Simulation summary

BEEF-vdW run on spinel Ni3S4 finished: spin moment of Ni = 0.00 μB
an optimally tuned hybrid with spin-orbit coupling run on In4(P2S6)3 [P21/c], after r2SCAN+rVV10 structural relaxation finished: calculated least direct gap = 3.12 eV
rev-vdW-DF2 run on Ca2CuO3 [Immm] finished: isotropic shear modulus = 66.7 GPa, isotropic Young's modulus = 169 GPa, isotropic Poisson's ratio = 0.264, elastic constant C11 = 184 GPa, elastic constant C12 = 34.6 GPa, elastic constant C13 = 47.8 GPa
rev-vdW-DF2 run on CePO4 [P21/c] finished: lattice constant a = 6.480 Å, lattice constant b = 7.037 Å, lattice constant c = 8.223 Å, cell angle β = 126.36 degrees; vs observed: b = 7.025 Å (powder X-ray diffraction, on the paper's own axes)